{"formula": "CuWTi2", "sg": "#123", "xc": "GGA-PBEsol", "bulk elastic modulus [GPa]": 165}
{"formula": "Ga3InAs4", "sg": "#25", "xc": "r2SCAN+D4", "volume per atom [Å³ per atom]": 23.8}
{"formula": "RbBr3", "sg": "P-1", "xc": "GGA-PBEsol", "enthalpy of formation [eV/atom]": -1.09, "lab value": "RbBr3 (Pnma): formation enthalpy -100 kcal/mol (298 K)"}
{"formula": "AlGaAu2Se4", "sg": "#121", "xc": "r²SCAN", "remark": "without LO-TO splitting", "highest phonon wavenumber at q = 0 (without LO–TO splitting) [cm⁻¹]": 348}
{"formula": "ScBrI2", "sg": "#12", "xc": "rVV10", "remark": "without LO-TO splitting", "highest phonon wavenumber at q = 0 (without LO–TO splitting) [cm⁻¹]": 250}
{"formula": "RuTi2", "sg": "#164", "xc": "GGA-PBEsol", "magnetic moment per atom [μ_B/atom]": 0.25}
{"formula": "Hf6AuSn", "sg": "Pm-3", "xc": "r²SCAN", "enthalpy of formation [eV/atom]": -0.28}
{"formula": "ZnPt2Ga", "sg": "I4/mmm", "xc": "PET-OMat-S (machine-learned potential)", "bulk elastic modulus [GPa]": 173}
{"formula": "Zn4MgSe2Te3", "sg": "#160", "xc": "r²SCAN", "CBM effective mass [m0]": 0.17}
{"formula": "RuNb3", "sg": "#71", "xc": "r²SCAN", "D(E) averaged from about 0.2 eV below to about 0.2 eV above EF [states/eV per atom]": 0.584, "mean magnitude of the group velocity on the Fermi surface [10⁵ m/s]": 5.568}
{"formula": "Rh7Ir", "sg": "#225", "xc": "PET-OMat-S (machine-learned potential)", "enthalpy of formation [eV/atom]": -0.01}
{"formula": "Pt3Ni", "sg": "#166", "xc": "GGA-PBEsol", "D(E) averaged from about 0.4 eV below to about 0.4 eV above EF [states/eV per atom]": 1.458, "spin polarization ratio near the Fermi energy [%]": -26.59, "max. Γ phonon freq. (computed cell) [cm⁻¹]": 218.7, "maximum atom-resolved spin moment [μ_B]": 0.619}
{"formula": "ZnIrLa", "sg": "#187", "xc": "PET-OMAD-S (machine-learned potential)", "remark": "without LO-TO splitting", "highest phonon wavenumber at q = 0 (without LO–TO splitting) [cm⁻¹]": 211}
{"formula": "VFeCoSi", "sg": "F-43m", "xc": "r2SCAN-L", "magnetic moment per atom [μ_B/atom]": 0.50, "lab value": "VFeCoSi (alloy, Fm-3m): saturation moment per atom 0.525 μB (film, 10 K, saturation magnetisation)"}
{"formula": "Mo6GaGe", "sg": "Pm-3", "xc": "GGA-PBEsol", "aggregate compressional wave velocity VP [km s⁻¹]": 6.511, "polycrystalline transverse sound velocity [km s⁻¹]": 3.585, "elastic-constant Debye temperature TD [K]": 484.3}
{"formula": "SrSc2Te4", "sg": "P2/m", "xc": "HSE", "calculated density [g/cm³]": 4.842, "average nearest-neighbor distance [angstrom]": 2.963, "unit cell dimension a [angstrom]": 7.203, "lattice parameter b [angstrom]": 4.273, "unit-cell parameter c [angstrom]": 8.018, "interaxial angle β in the conventional cell [degrees]": 107.1}
{"formula": "V4WRu", "sg": "Cmmm", "case": "-3% biaxial strain in the (001) plane", "xc": "GGA-PBEsol", "D(E) averaged from about 0.2 eV below to about 0.2 eV above EF [states/eV per atom]": 0.497, "strain-induced change in total energy [meV per atom]": 32.92, "mean in-plane stress σ∥ (positive = tensile) [GPa]": -13.91}
{"formula": "FeRhCu4", "sg": "Amm2", "xc": "HISS", "D(E) averaged from about 0.2 eV below to about 0.2 eV above EF [states/eV per atom]": 0.304, "spin polarization ratio near the Fermi energy [%]": -8.80, "maximum atom-resolved spin moment [μ_B]": 3.514}
{"formula": "Na2RbSbO4", "sg": "#121", "xc": "LDA", "remark": "without LO-TO splitting", "highest phonon wavenumber at q = 0 (without LO–TO splitting) [cm⁻¹]": 721}
{"formula": "BaNiF6", "sg": "R-3m", "case": "+1% uniaxial strain along [1-100]", "xc": "r2SCAN0", "computed E_gap [eV]": 4.94}
{"formula": "CuCaSb", "sg": "#129", "xc": "SevenNet-l3i5 (machine-learned potential)", "max. Γ phonon freq. (computed cell) [cm⁻¹]": 165.9}
{"formula": "rock-salt PbSe", "sg": "Fm-3m", "xc": "GAM", "computed E_gap [eV]": 0.48, "lab value": "band gap 0.27 eV (cubic, 300 K)"}
{"formula": "Pt3Ru6NbTa2", "sg": "#12", "case": "at 4 GPa", "xc": "WC", "D(E) averaged from about 0.4 eV below to about 0.4 eV above EF [states/eV per atom]": 0.729}
{"formula": "InAgSeTe", "sg": "R-3m", "xc": "GGA-PBEsol", "computed E_gap [eV]": 0.00}